Simulation summary

With PBEsol, we obtain for Sc2GaAl2N5 in R-3m an electron effective mass of 0.37 m_e.

Calculations on Sc2Ga2AlN5 in C2/m with mBJ yield an electron effective mass of 0.61 m_e.

With rev-vdW-DF2, we obtain for BiMnS3 in C2/m an electron effective mass of 0.59 m_e.

With PBE, we obtain for GeSi4C5 in R3m (under biaxial strain of +3% in the (0001) plane) an electron effective mass of 0.33 m_e.

Calculations on In8TeSSe6 in R3m (under biaxial strain of -3% in the (0001) plane, other dimensions fixed) with r²SCAN+D3(BJ) yield an electron effective mass of 0.15 m_e.

Calculations on BeZnSTe in Cm with PBEsol (remark: doubtful) yield an electron effective mass of 0.37 m_e.

Calculations on W3MoS6Se2 in Imm2 with GFN1-xTB (tight binding) yield an electron effective mass of 0.79 m_e.

With PBEsol, we obtain for Na6AsPO8 in P23 (at 5 GPa) an electron effective mass of 0.47 m_e.

Calculations on spinel Y2CdS4 in Fd-3m with LDA (remark: doubtful: the differences between the cells may be largely numerical noise or rounding) yield an electron effective mass of 0.21 m_e.

With PBEsol, we obtain for Sr2HfTiO6 in Pmm2 an electron effective mass of 1.50 m_e.

Calculations on Mo4SeTe7 in P3m1 (+1% [1-100] uniaxial strain) with rev-vdW-DF2 yield an electron effective mass of 0.81 m_e.

With LDA, we obtain for ZnGeO2 in P4mm (at the lattice parameters of SnGeO2) an electron effective mass of 0.68 m_e.

With r2SCAN, we obtain for defect chalcopyrite CdGa2Se4 in I-4 (+1% biaxial strain in the (110) plane) an electron effective mass of 0.17 m_e. In the lab, unstrained CdGa2Se4 (I-4) shows an electron mass of 0.14 m_e (single crystal, 13 K, analysis of measured exciton spectra).

With revPBE+D3(BJ), we obtain for PbHgSe2 in R3m an electron effective mass of 0.94 m_e.

With r2SCAN, we obtain for In2Ga3Sb3N8 in Pm (at the lattice parameters of In2Ga3Al3N8) (remark: doubtful: the gap is so narrow that the bands may be inverted) an electron effective mass of 0.58 m_e.

With PBE, we obtain for SrZrO2Te in P4/mmm an electron effective mass of 0.29 m_e.

With LDA, we obtain for wurtzite zinc monoxide an electron effective mass of 0.15 m_e. Experiment gives it an electron mass of 0.23 m_e (single crystal, bare mass, nearly isotropic, cyclotron resonance).

With PBEsol, we obtain for YSc2In2N5 in R-3m (+1% uniaxial strain along [1-100]) (remark: doubtful) an electron effective mass of 0.56 m_e.

Calculations on As4P3Cl3 in Pc (+2.25% biaxial strain in the (001) plane) with PBE+D3(BJ) yield an electron effective mass of 0.53 m_e.

With PBE+D3, we obtain for LiBiO3 (lithium bismuthate) in R-3 an electron effective mass of 0.31 m_e.

Calculations on InGa3Se3S in P3m1 (under biaxial strain of +2% in the (0001) plane, other dimensions fixed) with optB88-vdW yield an electron effective mass of 0.10 m_e.

Calculations on HfWO5 in I4mm with r²SCAN+rVV10 yield an electron effective mass of 0.48 m_e.

Calculations on Sc2GaAl3N6 in Cm (under biaxial strain of +1% in the (100) plane) with PBE yield an electron effective mass of 0.32 m_e.

Calculations on Ga2AlN3 in Cmc21 (under biaxial strain of -2.4% in the (001) plane, other dimensions fixed) with LDA yield an electron effective mass of 0.25 m_e.

With PBEsol, we obtain for orthorhombic caesium lead bromide (-1% [100] uniaxial strain) (remark: doubtful: the result may have an error that comes from the set-up or the analysis) an electron effective mass of 0.60 m_e.

Calculations on MgTaNbO6 in P-421m (under biaxial strain of +1.5% in the (100) plane) with r2SCAN (remark: doubtful: the k-points may have missed a band edge, or a crossing of bands) yield an electron effective mass of 1.83 m_e.

Calculations on Tl3ZnCl5 in I4/mcm with LDA yield an electron effective mass of 0.77 m_e.

Calculations on HfO2 in P42/nmc with PBE yield an electron effective mass of 0.82 m_e.

Calculations on alpha-Ga4GeO8 (external pressure of 6 GPa) with BLYP yield an electron effective mass of 0.24 m_e.

Calculations on Mg2SnGeO6 in R3 with LDA yield an electron effective mass of 0.33 m_e.

Calculations on BaSr2Hf3O9 in P-3m1 with mBJ yield an electron effective mass of 0.56 m_e.

With PBEsol, we obtain for SnSiO4 in R-3m an electron effective mass of 0.54 m_e.